Simulation summary

At the HISS level, a vanadium dopant on a Zr site in Ruddlesden-Popper Ba2O4Zr [I4/mmm, tetragonal] (substitution level 1/5) shows a calculated gap between the highest occupied and lowest unoccupied levels of 4.487 eV, a net spin magnetisation per cell of 1 μB and a maximum atom-resolved spin moment of 0.864 μB. At the SevenNet-0 (machine-learned potential) level, the (010) surface of Pt2NiCuAl6 [Cm] (6.2 Å film) shows a specific surface energy of 1.1 J/m². At the HSE06 level, HfN6NbZr4 [P3m1, trigonal] shows an electronic DOS in a window of about ±0.4 eV centered on the Fermi energy of 0.280 states/eV per atom. According to PBEsol, Br6IrK2 [C2/m, monoclinic] (remark: without LO-TO splitting) has a highest-frequency Γ mode without LO–TO splitting of 231 cm-1. In experiments on Br6IrK2 (Fm-3m), the highest zone-centre phonon is 233 cm⁻¹ (295 K, infrared spectroscopy).